Simulation summary

NaLuO2 (R-3m) was studied in r²SCAN, where its E_form equals -3.06 eV/atom.
Ca₂AgN (Cmcm) was studied in GGA-PBEsol, where its E_form equals -0.66 eV/atom.
Within r²SCAN, Hf₄Zr₂SiN₈ (I4/mmm) is found to have an E_form of -1.68 eV/atom.
Lu₁₂Zr₁₀GeSiO₄₂ (Cm) was studied in r²SCAN, where its E_form equals -3.58 eV/atom.
Within r²SCAN, Ni₃Ga₃Ge₂ (R3m) is found to have an E_form of -0.29 eV/atom.
Within r²SCAN, Ag₂Hg₂SiSeS₄ (P1) is found to have an E_form of -0.35 eV/atom.
TaPd4PtAu4 (Cmmm) was studied in r²SCAN, where its E_form equals -0.32 eV/atom.
PbCu₂O₂ (C2/c) was studied in r²SCAN, where its E_form equals -0.79 eV/atom.
Within r2SCAN+rVV10, CsSi₃P₂ (Cmc2₁) is found to have an E_form of -0.33 eV/atom.
Within r2SCAN+rVV10, ZnBe₂Te₃ (P6₁) is found to have an E_form of -0.47 eV/atom.
LiNi5O6 (C2/m) was studied in r²SCAN, where its E_form equals -1.29 eV/atom.
LaAl₂N₃ (Cmc2₁) was studied in GGA-PBEsol, where its E_form equals -1.41 eV/atom.
Within r2SCAN+rVV10, InTaF₈ (Cmmm) is found to have an E_form of -3.15 eV/atom.
Ba₃AgS₂ (Cmcm) was studied in r2SCAN+rVV10, where its E_form equals -1.68 eV/atom.
Within r2SCAN+rVV10, ScS (P63/mmc) is found to have an E_form of -2.10 eV/atom. Measurements on ScS (Fm-3m) find a formation enthalpy of -413 kJ/mol (powder, 298 K, mass-loss Knudsen effusion).
Within HSE, Bi8In3IrTa4O28 (P1) is found to have an E_form of -1.78 eV/atom.